[HSE06] MgCd3SSe3 (Cm): calculated widest gap near the Fermi level = 2.020 eV, calculated gap between filled and empty levels = 2.020 eV
[sX-LDA] Cs2BaSn2Te4 (C2/m), point defect Sn_Te^{0} (7-fold site), 27-atom cell: calculated widest gap near the Fermi level = 0.531 eV, calculated gap between filled and empty levels = 0.531 eV, net spin moment of the cell = 2 μB, largest spin moment on one atom = 0.703 μB
[GGA-PBEsol] Ga7P5As2 (Imm2): calculated widest gap near the Fermi level = 1.210 eV, calculated gap between filled and empty levels = 1.210 eV
[HISS] Cd5Zn2S7 (P1): calculated widest gap near the Fermi level = 2.799 eV, calculated gap between filled and empty levels = 2.799 eV
[evGW0@r2SCAN] Sr3ScRhO6 (R-3c): calculated widest gap near the Fermi level = 4.469 eV, calculated gap between filled and empty levels = 4.469 eV
[GGA-PBEsol] MgB4 (Pnma), Ge substituting for B (5-fold site), 1 in 32: calculated widest gap near the Fermi level = 0.212 eV, calculated gap between filled and empty levels = 0.000 eV
[HISS] NaMnBi (P4/nmm), point defect As_Bi, 1 in 8: calculated widest gap near the Fermi level = 1.333 eV, calculated gap between filled and empty levels = 1.333 eV, net spin moment of the cell = 0.000 μB, largest spin moment on one atom = 4.518 μB
[HSE06] Bi3SbO7 (P-1): calculated widest gap near the Fermi level = 3.641 eV, calculated gap between filled and empty levels = 3.641 eV [measured: band gap = 2.71 eV (powder, UV-vis diffuse reflectance)]
[DD-RSH-CAM] Ga3AlSiO8 (Cm), point defect P_O (site 6 of 8), 1 in 16: calculated widest gap near the Fermi level = 3.221 eV, calculated gap between filled and empty levels = 3.221 eV, net spin moment of the cell = 1 μB, largest spin moment on one atom = 0.448 μB
[EV93] CdZnSe2 (I-42d), S substituting for Se, 1 in 16: calculated widest gap near the Fermi level = 1.561 eV, calculated gap between filled and empty levels = 1.561 eV [measured: undoped CdZnSe2 (alloy, F-43m): band gap = 2.1 eV (experimental value quoted from Adachi's 2009 compilation)]
[HSE06] tetragonal perovskite PbTiO3: calculated widest gap near the Fermi level = 3.003 eV, calculated gap between filled and empty levels = 3.003 eV
[LDA] KIO2F2 (Pca21), point defect Zr_I, 1 in 4: calculated widest gap near the Fermi level = 2.872 eV, calculated gap between filled and empty levels = 0.000 eV
[LDA] Ca4Ta4SO13 (P1), close pair: calculated widest gap near the Fermi level = 1.546 eV, calculated gap between filled and empty levels = 1.546 eV
[r²SCAN] CsSrF3 (P4/mbm), point defect v_F^{0} (4-fold site), 40-atom cell: calculated widest gap near the Fermi level = 5.522 eV, calculated gap between filled and empty levels = 1.115 eV
[HSE06] chalcopyrite ZnSnAs2: calculated widest gap near the Fermi level = 0.695 eV, calculated gap between filled and empty levels = 0.695 eV [measured: band gap = 0.7 eV]
[HSE06] LiNi2IO6 (R3): calculated widest gap near the Fermi level = 3.393 eV, calculated gap between filled and empty levels = 3.393 eV, largest spin moment on one atom = 1.736 μB
[HSE06] Cs3KS2 (P-4m2), point defect Se_S, 1 in 8: calculated widest gap near the Fermi level = 2.723 eV, calculated gap between filled and empty levels = 2.723 eV
[HISS] CuGeF6 (P-1), point defect v_F^{0} (site 2 of 3), 32-atom cell: calculated widest gap near the Fermi level = 1.359 eV, calculated gap between filled and empty levels = 0.249 eV, net spin moment of the cell = 3 μB, largest spin moment on one atom = 0.873 μB
[HSE06] KIn5S8 (C2/m), point defect v_In^{0} (site 3 of 3), 28-atom cell (remark: doubtful: the cell, or its vacuum, may be too small for this result): calculated widest gap near the Fermi level = 1.379 eV, calculated gap between filled and empty levels = 0.780 eV, largest spin moment on one atom = 0.304 μB
[HSE06] orthorhombic LaInO3 (Pnma), Si substituting for In, 1 in 8: calculated widest gap near the Fermi level = 4.048 eV, calculated gap between filled and empty levels = 0.000 eV
[HISS] Mg2Cd6S3Se5 (Cm), point defect Se_S^{0} (site 3 of 3), 32-atom cell: calculated widest gap near the Fermi level = 2.364 eV, calculated gap between filled and empty levels = 2.364 eV
[HISS] WSeTe (Pmmn), point defect v_Te^{0}, 24-atom cell: calculated widest gap near the Fermi level = 0.930 eV, calculated gap between filled and empty levels = 0.930 eV
[HSE06] Li8TeSe3O16 (P2), point defect v_Li^{0} (site 3 of 5), 28-atom cell (remark: doubtful: the cell, or its vacuum, may be too small for this result): calculated widest gap near the Fermi level = 2.794 eV, calculated gap between filled and empty levels = 2.794 eV, largest spin moment on one atom = 0.446 μB
[GW (G0W0@r2SCAN)] InGaAlP3 (P21): calculated widest gap near the Fermi level = 2.252 eV, calculated gap between filled and empty levels = 2.252 eV